DFT results

Formula  Symmetry  Case  Functional  Remark  Result  experiment
tetragonal Fe<sub>2</sub>MnGa  P4/mmm, no. 123  double counting: fixed, kelvin: 600  PBEsol+DMFT at 600 K with a fixed double counting  -  magnetic ions' share of the states at the poorer edge of the gap by DMFT, taken as 0 if there is no gap or a wide band sets it 0.0 %  -
cubic Gd<sub>4</sub>Ni<sub>3</sub>  I-43d, no. 220  -  PBE  -  calculated band gap 0.00 eV  -
tetragonal Mn<sub>4</sub>Ni<sub>4</sub>SnAs<sub>3</sub>  I-42m, no. 121  -  r²SCAN  -  largest atomic moment 3.77 μB; magnetisation 0.98 T; size of the spin polarisation at Fermi level 54 %; lead of parallel spins over the best other order 177 meV per magnetic atom  -
orthorhombic RbLuHf<sub>2</sub>O<sub>6</sub>  Pmc2<sub>1</sub>, no. 26  -  r²SCAN+rVV10  -  volume 13.1 Å³ per atom  -
rhombohedral BaSrPI  R3m, no. 160  -  r²SCAN  -  density 4.21 g/cm³; energy above competing phases 6 meV/atom; cohesive energy 3.81 eV/atom  -
tetragonal Li<sub>2</sub>CaI<sub>4</sub>  I-4, no. 82  -  r²SCAN+rVV10  -  net magnetic moment 0.00 μB per atom  -
tetragonal K<sub>2</sub>LiScP<sub>2</sub>  P-4m2, no. 115  -  HSEsol  -  formation energy -0.90 eV per atom  -
monoclinic LiAl(CN<sub>2</sub>)<sub>2</sub>  C2/c, no. 15  -  r²SCAN, on the structure from r²SCAN+rVV10  -  electronic permittivity in r2SCAN 3.48  -
chalcopyrite AgGaTe<sub>2</sub>  -  -  QSGW with the vertex  -  band gap by QSGW with the vertex 1.49 eV; least direct gap by QSGW with the vertex 1.49 eV  band gap 1.32 eV (chalcopyrite, 298 K, direct)
orthorhombic TbPtSi  Pnma, no. 62  -  PBE  4f moments left out  net magnetic moment 0.00 μB per atom  -
hexagonal TiOF<sub>2</sub>  P6mm, no. 183  -  r²SCAN+U  -  density 2.72 g/cm³; energy above competing phases 89 meV/atom  TiOF2 (cubic, Pm-3m): density 3.09 g/cm³ (X-ray diffraction)
monoclinic CaFe<sub>2</sub>ZrO<sub>6</sub>  C2/c, no. 15  -  r²SCAN  -  volume 13.0 Å³ per atom  -
CsZn₄As₃  P4/mmm, #123  -  HSE06  -  formation energy -0.40 eV per atom  -
tetragonal LaVO<sub>4</sub>  -  -  HSE06  -  calculated least direct gap 4.60 eV  -
tetragonal BaNd<sub>2</sub>Fe<sub>2</sub>O<sub>7</sub>  P4<sub>2</sub>/mnm, no. 136  -  r²SCAN+U  -  formation energy -2.86 eV per atom  -
rhombohedral Ni<sub>2</sub>InSbO<sub>6</sub>  R3, no. 146  -  r²SCAN  -  density 6.77 g/cm³; energy above competing phases 0 meV/atom; cohesive energy 4.63 eV/atom  -
CuCrS2  R3m  -  r²SCAN  -  shear modulus 47 GPa; Young's modulus 123 GPa  -
SbTe2  C2/m  -  r²SCAN+rVV10  -  volume 33.2 Å³ per atom  -
NaInS2  R-3m  -  r²SCAN+rVV10  -  volume 20.6 Å³ per atom  volume 20.76 Å³/atom (diffraction)
tetragonal MnNi<sub>3</sub>Be<sub>2</sub>  P4/mmm, no. 123  -  r²SCAN  -  largest atomic moment 3.57 μB; magnetisation 0.00 T; size of the spin polarisation at Fermi level 0.0 %; lead of parallel spins over the best other order -246 meV per magnetic atom  -
monoclinic K<sub>3</sub>PrO<sub>3</sub>  C2/m, no. 12  -  r²SCAN  -  volume 22.8 Å³ per atom  -
rhombohedral MnCl  R-3m, no. 166  transition: Néel  PBE force theorem, Monte Carlo  -  Néel temperature by the force theorem 406 K  -
orthorhombic Na<sub>2</sub>MgI<sub>4</sub>  Pnma, no. 62  -  r²SCAN  -  volume 39.0 Å³ per atom  -
cubic Zr<sub>3</sub>TiCo<sub>4</sub>  Im-3m, no. 229  -  r²SCAN  -  volume 15.8 Å³ per atom  -
rhombohedral La<sub>2</sub>(CN<sub>2</sub>)<sub>3</sub>  R-3c, no. 167  -  r²SCAN+rVV10  -  net magnetic moment 0.00 μB per atom  -
rhombohedral PbPdPtO<sub>6</sub>  R3, no. 146  -  r²SCAN+rVV10  -  density 9.23 g/cm³; cohesive energy 4.09 eV/atom  -
Cd(OH)2  Cm  -  r²SCAN+D4  -  volume 9.9 Å³ per atom  volume 9.85 Å³/atom (diffraction)
MnCr2O4  Fd-3m  -  PBE  -  volume 10.8 Å³ per atom  volume 10.72 Å³/atom (diffraction)
monoclinic BaB<sub>4</sub>O<sub>7</sub>  C2, no. 5  -  AFQMC on cohesion (against r²SCAN)  -  correction by AFQMC to the cohesive energy -0.06 eV per atom  -
Sr2Fe4CP3  Amm2  -  r²SCAN  -  largest atomic moment 2.04 μB; magnetisation 0.00 T; size of the spin polarisation at Fermi level 0.0 %; lead of parallel spins over the best other order -189 meV per magnetic atom  -
NbS2  P63/mmc  no spin  PBE  -  density 3.96 g/cm³; cohesive energy 5.43 eV/atom; states at Fermi level 0.94 per eV per atom  NbS2 (hexagonal, P63/mmc): density 4.41 g/cm³; NbS2 (phase not stated): cohesive energy 5.68 eV per atom
LuCuSe2  P21/c  compare: mixture  LDA against the same mixture  -  energy in LDA above the mixture of its competing phases 12 meV per atom  -